DFT results

1. burnt lime (CaO) (Cmcm): HSE06 ΔE<sub>f</sub> -2.94 eV atom⁻¹ [experiment: CaO (Fm-3m): formation enthalpy -152 kcal/mol, or -3.3 eV/atom (heat of oxidation per mole of metal)]
2. Mg11NiO12 (P4/mmm): r²SCAN+U ΔE<sub>f</sub> -2.90 eV atom⁻¹
3. Sn<sub>3</sub>Ti<sub>8</sub>Sr<sub>4</sub>BaO<sub>24</sub> (Pmm2): SCAN ΔE<sub>f</sub> -3.11 eV atom⁻¹
4. zinc-blende CdS (F-43m): HSE06 ΔE<sub>f</sub> -0.77 eV atom⁻¹ [experiment: formation enthalpy -0.765 eV per atom (give or take 0.022, at 298 K, by oxide melt solution calorimetry)]
5. In<sub>2</sub>TlKSe<sub>4</sub> (I422): r²SCAN+rVV10 ΔE<sub>f</sub> -0.89 eV atom⁻¹
6. Ta<sub>3</sub>Ti<sub>2</sub>Ca<sub>4</sub>N<sub>9</sub> (P-3m1): r2SCAN ΔE<sub>f</sub> -1.53 eV atom⁻¹
7. Bi<sub>3</sub>Ru (Im-3): r2SCAN ΔE<sub>f</sub> 0.13 eV atom⁻¹
8. PbThTe3 (Fddd): r2SCAN ΔE<sub>f</sub> -1.05 eV atom⁻¹
9. CoPaGe (Pnma): r2SCAN ΔE<sub>f</sub> -0.56 eV atom⁻¹
10. ordered ZrSe<sub>2.5</sub>S<sub>0.5</sub> (Pm): r²SCAN+rVV10 ΔE<sub>f</sub> -1.28 eV atom⁻¹
11. GdFeO3 (R3c): r²SCAN+U ΔE<sub>f</sub> -2.77 eV atom⁻¹ [experiment: GdFeO3 (Pnma): formation enthalpy -1360 kJ/mol (298.15 K, solid-state electrochemical cells and DSC)]
12. NbTaAg<sub>2</sub>O<sub>6</sub> (R3): r2SCAN ΔE<sub>f</sub> -2.15 eV atom⁻¹
13. CdTi3O7 (Cc): HSE06 ΔE<sub>f</sub> -2.78 eV atom⁻¹
14. Nb<sub>3</sub>ScO<sub>6</sub> (R-3c): r²SCANh ΔE<sub>f</sub> -2.97 eV atom⁻¹
15. scandium(III) selenite (Sc<sub>2</sub>(SeO<sub>3</sub>)<sub>3</sub>) (P6<sub>3</sub>/m): r2SCAN ΔE<sub>f</sub> -1.94 eV atom⁻¹ [experiment: Sc2(SeO3)3 (amorphous): formation enthalpy -660.91 kcal/mol (298 K, solution calorimetry)]
16. BiScCl6 (P-31c): r2SCAN ΔE<sub>f</sub> -1.80 eV atom⁻¹